Computed values

CuCl2 (Pbca)
functional: HSE06
theoretical minimum vertical gap between the valence and conduction bands: 2.77 eV

IBr (No. 62)
functional: r2SCAN+D4
G-modulus: 8 GPa
Young's modulus: 19 GPa

PbSn3Te4 (No. 221)
functional: Meep, on r2SCAN+rVV10 with the gap of HSE06
wire-grid polarisation extinction ratio for 248 nm light: 9.9 dB
transmission of the wire grid at 248 nm: 40 %

LuTaO4 (No. 88)
functional: r2SCAN
remark: without LO-TO splitting
top zone-centre optical mode: 811 1/cm

Cu2BeSiS4 (No. 111)
functional: r2SCAN
ΔEf: -0.70 eV atom⁻¹

Y3ScO6 (No. 206)
functional: r2SCAN0
net magnetic moment μ: 0.00 Bohr magnetons per atom

Li2Ti3O6 (No. 70)
functional: r2SCAN
photon-energy span of the optically clear window above the lowest-lying plasmon mode: 0.77 eV
width of the spectral range with hyperbolic behavior: 0.32 eV
C*ab: 22
CIELAB lightness: 27
color coordinate a*: -9
b* component in CIE L*a*b* color space: -20

CaBi3O7 (Pnma)
functional: r2SCAN
variation of reflectance R with polarisation at 633 nm: 10 points
a* − b*: 10

InAs3Te6 (Cm)
functional: HSEsol
theoretical band-gap energy: 0.53 eV

CoIrSb5As (No. 12)
functional: HSE06
theoretical minimum vertical gap between the valence and conduction bands: 0.29 eV
theoretical Eg^SOC: 0.32 eV

Y4ZrRh2N(31-1) slab (No. 15)
functional: PBEsol
γ_surf: 1.41 J/m²

Cu4GeO4 (P42/nmc)
functional: r2SCAN+U
bulk elastic modulus: 50 GPa

Bi2O2Se (No. 139)
functional: HSE06
volume per atom: 18.4 Å³/atom
experiment: volume = 18.49 Å³/atom (diffraction)

SnTaS2(0001) slab (No. 194)
functional: r2SCAN
γ_surf: 0.40 J/m²

YRuIrSn (No. 216)
functional: PBEsol
net magnetic moment μ: 0.00 Bohr magnetons per atom

Ba6SrBi3F8 (No. 99)
functional: r2SCAN+rVV10
ΔEf: -3.17 eV atom⁻¹

ThFe4Sb12 (No. 204)
functional: r2SCAN
ΔEf: -0.10 eV atom⁻¹

PtSnS(111) slab (No. 198)
functional: r2SCAN
remark: may be polar
γ_surf: 1.09 J/m²

MgIn (No. 88)
functional: r2SCAN
principal plasma energy ratio ħω_p,mid/ħω_p,max: 1
α_sol (flat surface): 25 %
visible light transmittance of a film 10 nm thick: 10 %
LSPR quality factor −ε′/ε″ (λ = 633 nm): 0.53
reflectance (633 nm): 76 %
variation of reflectance R with polarisation at 633 nm: 8 points

Ta3WN4 (No. 187), spin-orbit: if heavy
functional: the bands' velocities (r2SCAN, with PBEsol's spin-orbit correction)
Drude plasma energy at the r2SCAN level, with any correction for the spin-orbit interaction: 4.20 eV

Al2Mo3O12 (Ia-3d), window: 120 400
functional: r2SCAN
position of the strongest Raman peak between 120 and 400 cm⁻¹: 303 1/cm
Raman scattering efficiency of the strongest peak in the 120–400 cm⁻¹ range: 74.7 10⁻⁹ per cm and steradian
total Raman efficiency S_tot in the 120–400 cm⁻¹ window without LO lines: 88.9 10⁻⁹ per cm and steradian
peak area of the strongest Raman mode in the 120–400 cm⁻¹ region normalized to the area of the entire spectrum: 13 %

SrAcGaTiO6 (P42/mmc), (102) surface
functional: r2SCAN
γ_surf: 1.40 J/m²

LaTaO4 (P21/c)
functional: r2SCAN
crystallographic density Dx: 8.02 g/cm3
signed distance to the hull of all other phases (positive above): 45 meV/atom
E_coh: 7.35 eV atom⁻¹

BeAl2GeAs4 (No. 121)
functional: r2SCAN
ΔEf: -0.41 eV atom⁻¹